Calculated properties

In experiments on WP2 (C2/m), the volume is 14.60 Å³/atom (diffraction).
Q: What does PET-MAD-S 1.6 (machine-learned potential) give for alpha-WP₂?
A: The V/N is 14.7 Å³ per atom.